Compound & Space group & Case & Theory & Result & measured \\
\hline
SiGe & C2/c, monoclinic & - & PBEsol & unit-cell parameter a 7.859 Å; length of lattice vector b 7.858 Å; cell parameter along the c axis 6.800 Å & - \\
Zr2Ti3N5 & R-3m & O substituting for N (next to 6 Ti), 6.67% O & r2SCAN & unit-cell parameter a 3.102 Å; cell parameter along the c axis 38.01 Å; average of the 6 shortest interatomic distances from the doping site 2.273 Å; volume change per atom 0.447 % & - \\
Cd3SSeTe & P3m1, trigonal & - & PBEsol & unit-cell parameter a 4.336 Å; cell parameter along the c axis 21.34 Å & - \\
HfTiC2 & R-3m, rhombohedral & - & r2SCAN & unit-cell parameter a 3.182 Å; cell parameter along the c axis 15.52 Å & - \\
Ru2CoNiSi8 & C2/m, monoclinic & - & PBE & unit-cell parameter a 14.02 Å; length of lattice vector b 3.842 Å; cell parameter along the c axis 6.352 Å; ρ 5.377 g/cm^3; mean nearest-neighbour (NN) spacing 2.330 Å; cell angle beta (conventional cell) 100.7 degrees & - \\
tetragonal lead(II) titanate & - & - & PBEsol & unit-cell parameter a 3.875 Å; ρ 7.998 g/cm^3; mean nearest-neighbour (NN) spacing 1.999 Å; average nearest-neighbor distance around Ti (CN = 5) 1.929 Å & a = 3.898, c = 4.151 Å (macedonite), density 7.72 g/cm³ (ceramic) \\
CSi3 & P3m1, trigonal & arsenic substituting for silicon (As_Si) (next to 1 C), site fraction 1/27 & r2SCAN & unit-cell parameter a 3.413 Å; cell parameter along the c axis 5.868 Å; average distance from the dopant site to its nearest neighbor 2.034 Å; volume change per atom 0.647 % & - \\
Ga4SeS3 & P3m1 & Ge substituting for Ga (site 3 of 4), 1 in 16 & PBE+D3(BJ) & unit-cell parameter a 3.664 Å; cell parameter along the c axis 15.63 Å; average of the 4 shortest interatomic distances from the doping site 2.457 Å; volume change per atom 0.423 % & - \\
InGaAsSb & P3m1 & - & PBEsol & unit-cell parameter a 4.293 Å; cell parameter along the c axis 7.151 Å; ρ 5.546 g/cm^3; mean nearest-neighbour (NN) spacing 2.610 Å; closest atom–atom distance 2.575 Å & - \\
BaCaGa4P4 & P-3m1 & - & PBE & unit-cell parameter a 3.934 Å; cell parameter along the c axis 17.04 Å & - \\
lithium chromite & C2/m, monoclinic & fluorine substituting for oxygen (F_O), site fraction 1/16 & PBE & unit-cell parameter a 4.949 Å; length of lattice vector b 2.956 Å; cell parameter along the c axis 5.153 Å; average of the 6 shortest interatomic distances from the doping site 2.167 Å; volume change per atom 1.511 % & - \\
PbSb2O6-type calcium metaantimonate & P-31m, trigonal & - & PBEsol & unit-cell parameter a 5.270 Å; cell parameter along the c axis 5.025 Å; ρ 5.215 g/cm^3; mean nearest-neighbour (NN) spacing 2.048 Å; closest atom–atom distance 2.005 Å & a = 5.241, c = 5.022 Å \\